Calculated properties

1. Ca1 F5 Ti1 (C2/c): r2SCAN+U (remark: the magnetic order is undecided) largest local moment 0.70 Bohr magnetons, saturation magnetic polarisation Js 0.11 T, energy of the lowest non-ferromagnetic order relative to the ferromagnetic state 0.0 meV per magnetic atom
2. Nb3 Ti2 (I4/mmm): r2SCAN largest local moment 0.80 Bohr magnetons, saturation magnetic polarisation Js 0.00 T, unsigned degree of spin polarisation at EF 0.00 %, energy of the lowest non-ferromagnetic order relative to the ferromagnetic state -18 meV per magnetic atom
3. GdHIF (R-3m): r2SCAN largest local moment 6.88 Bohr magnetons, saturation magnetic polarisation Js 0.00 T, energy of the lowest non-ferromagnetic order relative to the ferromagnetic state -2 meV per magnetic atom
4. Ti2TaSn (Fm-3m): r2SCAN largest local moment 0.64 Bohr magnetons, saturation magnetic polarisation Js 0.00 T, unsigned degree of spin polarisation at EF 0.00 %, energy of the lowest non-ferromagnetic order relative to the ferromagnetic state -7 meV per magnetic atom
5. Bi1 Fe1 O6 Sr1 Ti1 (R3): r2SCAN largest local moment 3.86 Bohr magnetons, saturation magnetic polarisation Js 0.00 T, energy of the lowest non-ferromagnetic order relative to the ferromagnetic state -21 meV per magnetic atom
6. Cd4 Mn1 Te5 (I-4): r2SCAN largest local moment 4.40 Bohr magnetons, saturation magnetic polarisation Js 0.00 T, energy of the lowest non-ferromagnetic order relative to the ferromagnetic state -5 meV per magnetic atom
7. NdTb (P-6m2): r2SCAN (remark: 4f moments left out) largest local moment 0.21 Bohr magnetons, saturation magnetic polarisation Js 0.00 T, unsigned degree of spin polarisation at EF 0.00 %, energy of the lowest non-ferromagnetic order relative to the ferromagnetic state -8 meV per magnetic atom
8. Co4 Ge2 Si2 Zr3 (Immm): r2SCAN largest local moment 1.07 Bohr magnetons, saturation magnetic polarisation Js 0.00 T, unsigned degree of spin polarisation at EF 0.00 %, energy of the lowest non-ferromagnetic order relative to the ferromagnetic state -21 meV per magnetic atom
9. hexagonal antiperovskite LiBa3N: r2SCAN (remark: the magnetic order is undecided) largest local moment 0.11 Bohr magnetons, saturation magnetic polarisation Js 0.03 T, unsigned degree of spin polarisation at EF 18 %
10. Hf1 Mg1 Sc2 (Pmm2): r2SCAN (remark: the magnetic order is undecided) largest local moment 0.49 Bohr magnetons, saturation magnetic polarisation Js 0.00 T, unsigned degree of spin polarisation at EF 0.00 %, energy of the lowest non-ferromagnetic order relative to the ferromagnetic state -3 meV per magnetic atom
11. ScFe6Ga6 (Immm): r2SCAN largest local moment 2.43 Bohr magnetons, saturation magnetic polarisation Js 0.84 T, unsigned degree of spin polarisation at EF 53 %, energy of the lowest non-ferromagnetic order relative to the ferromagnetic state 7 meV per magnetic atom
12. CaUPt2Ge2 (Imm2): r2SCAN largest local moment 2.20 Bohr magnetons, saturation magnetic polarisation Js 0.00 T, unsigned degree of spin polarisation at EF 0.00 %, energy of the lowest non-ferromagnetic order relative to the ferromagnetic state -25 meV per magnetic atom
13. B4 Co5 Y2 (Fmmm): r2SCAN largest local moment 0.55 Bohr magnetons, saturation magnetic polarisation Js 0.05 T, unsigned degree of spin polarisation at EF 38 %, energy of the lowest non-ferromagnetic order relative to the ferromagnetic state 20 meV per magnetic atom
14. Co3O2(BO3) (Pbam): r2SCANh largest local moment 2.56 Bohr magnetons, saturation magnetic polarisation Js 0.43 T, energy of the lowest non-ferromagnetic order relative to the ferromagnetic state -20 meV per magnetic atom; vs lab value: ordered moment = 3.8 μB (for Co, the largest of four cobalt sites, at a low temperature, by neutron diffraction)
15. Co3Se4 (C2/m): r2SCAN+rVV10 largest local moment 2.04 Bohr magnetons, saturation magnetic polarisation Js 0.00 T, unsigned degree of spin polarisation at EF 0.00 %, energy of the lowest non-ferromagnetic order relative to the ferromagnetic state -63 meV per magnetic atom
16. B2 Fe2 O5 (P-1): r2SCAN+U largest local moment 3.43 Bohr magnetons, saturation magnetic polarisation Js 0.00 T, energy of the lowest non-ferromagnetic order relative to the ferromagnetic state -4 meV per magnetic atom